InAl₂Sb₃ [P3m1] by LDA => volume 22.9 Å³/atom
ordered Hf₀.₅Zr₀.₂₅Ti₀.₂₅O₂ [Cm] by PBEsol => shortest distance from Ti to its first shell of neighbours 1.922 Å, longest distance from Ti to its first shell of neighbours 2.006 Å
ordered W₀.₅Mo₀.₅SSe [Cm], +0.8% strain applied along the [010] axis by PBE+D3(BJ) => volume 18.7 Å³/atom
ordered Sn₀.₂₅Ge₀.₁₂₅Si₀.₆₂₅ [Pm], biaxially strained by +3% in the (100) plane by r²SCAN => longest distance from Si to its first shell of neighbours 2.622 Å, strain normal to the (100) plane -1.335 %
hexagonal Ag₂O, +1% strain applied along the [112̄0] axis by PBE => density of states at the Fermi level 0.689 states/eV per atom, mean Fermi velocity 3.512 10⁵ m/s, energy relative to the unstrained cell 0.156 meV/atom, uniaxial stress, positive in tension 0.441 GPa
LaYGa₂O₆ [P4/mmm] by PBEsol => volume 11.2 Å³/atom
Fe₂Pt₃AuNi₂ [Pmm2] by PBE => net magnetic moment 1.12 μB/atom
La₂YAl₃O₉ [Cmmm] by PBE0@PBE => calculated smallest direct gap 5.970 eV
ZrTa₂C₃ [C2/m] by MACE-MPA-0 (machine-learned potential) => energy relative to the Immm order -16.08 meV/atom
InGa3P4 [R3m], -3% biaxial strain in the (0001) plane by PBEsol => calculated smallest direct gap 1.058 eV
CSiO₄ [C222₁] by LDA => mean electron effective mass 1.08 m_e
SnSi₅C₆ [P3m1], biaxially strained by -1.2% in the (0001) plane by PBE => lattice constant a 3.139 Å, lattice constant c 15.72 Å, density 4.101 g/cm³, mean distance to the nearest neighbour 1.903 Å, shortest distance from C to its first shell of neighbours 1.846 Å, longest distance from C to its first shell of neighbours 2.050 Å
ordered Sn₀.₂₅Ge₀.₂₅Si₀.₅O₂ [Cmm2], -1% strain applied along the [100] axis by HSE06@PBE => calculated band gap 4.05 eV
beta-Ca₃Al₂N₄, uniaxial [001] strain of +2%, laterally clamped by PBE => mean distance to the nearest neighbour 2.106 Å, shortest distance from Al to its first shell of neighbours 1.922 Å, longest distance from Al to its first shell of neighbours 1.980 Å
ordered HfSn₀.₅Ge₀.₅O₄ [Immm] by PBEsol => bulk modulus 215 GPa
BiSbI6, sheet, +2% uniaxial strain along a shortest lattice vector by PBE => mean electron effective mass 0.54 m_e
RuPtGa2 [P4/mmm] by PBEsol => density of states at the Fermi level 0.255 states/eV per atom, mean Fermi velocity 7.542 10⁵ m/s
TiO₂ [C2/c] by PBE => volume 16.8 Å³/atom; vs experiment: TiO2 (P42/mnm): volume = 10.40 Å³/atom (diffraction)
ordered AlP₀.₂₅As₀.₅Sb₀.₂₅ [Amm2] by GFN1-xTB (tight binding) => volume 22.4 Å³/atom
ordered GaTe₀.₂₅Se₀.₇₅ [P3m1], -1.5% strain applied along the [11̄00] axis by PBE+D3(BJ) => lattice constant a 3.818 Å, lattice constant c 32.27 Å, density 5.195 g/cm³, mean distance to the nearest neighbour 2.485 Å, shortest distance from Ga to its first shell of neighbours 2.443 Å, longest distance from Ga to its first shell of neighbours 2.618 Å
ordered PbS₀.₂Te₀.₈ [C2/m] by PBEsol => volume 31.6 Å³/atom
fluorite-type CoSi₂ [Fm3̄m] by r²SCAN (remark: without LO-TO splitting) => highest zone-center phonon frequency 348 cm-1
ordered Mg₀.₂₅Cd₀.₅Zn₀.₂₅Se [I4̄] by PET-OMat-S (machine-learned potential) => volume 27.4 Å³/atom
WSeTe, two-dimensional (2D) nanosheet by PBE => formation energy -0.29 eV/atom